rock-salt ScN, under 6 GPa | PBEsol | V/N 10.8 Å3/atom; vs expt.: ScN (Fm-3m) at ambient pressure: volume = 11.46 Å³/atom (diffraction)
GaBP2 in P-4m2 | PBEsol | heat of formation -0.21 eV per atom
rock-salt SrS | PBEsol | Voigt–Reuss–Hill shear modulus 34.63 GPa | Hill-averaged Young's modulus 85.39 GPa | elastic constant C11 123.1 GPa | elastic constant C12 18.38 GPa | elastic constant C44 26.11 GPa | maximum zone-centre vibrational frequency of the computational cell 217.7 cm^-1
Fe3Ag in Pm-3m | MACE-MPA-0 (machine-learned potential) | Voigt–Reuss–Hill shear modulus 50.08 GPa | Hill-averaged Young's modulus 135.5 GPa | maximum zone-centre vibrational frequency of the computational cell 229.0 cm^-1 | mixing energy relative to Ag and Fe in the Fm-3m structure 256.2 meV per atom | Poisson's ratio (Voigt–Reuss–Hill average) 0.353 | longitudinal sound velocity v_l (polycrystalline) 5.097 km s⁻¹
L12 Ag3Mg, under biaxial strain of -2.4% in the (001) plane, other dimensions fixed | PBEsol | mean NN distance 2.815 Å | minimum distance from Ag to its nearest neighbors 2.815 Å | longest center-to-vertex distance in the Ag coordination polyhedron 2.850 Å
B2 AgMg | PET-OMAD-S (machine-learned potential) | Poisson's ratio (Voigt–Reuss–Hill average) 0.322
HfZrN2 in P-6m2 | r2SCAN | electron-phonon resistivity at 300 K 19.9 μΩ cm
AlB2-type HfB2 in P6/mmm | PBEsol | electronic DOS in a window of about ±0.2 eV centered on the Fermi energy 0.093 states/eV per atom | intraband plasma frequency ω_p (isotropic average) 4.671 eV | basal-plane Drude plasma energy ħω_p 4.752 eV | unscreened plasma frequency along c 4.503 eV | orientationally averaged ρλ figure of merit 22.10 10⁻¹⁶ Ω m² | in-plane ρ_0 × λ (⊥ c) 21.29 10⁻¹⁶ Ω m²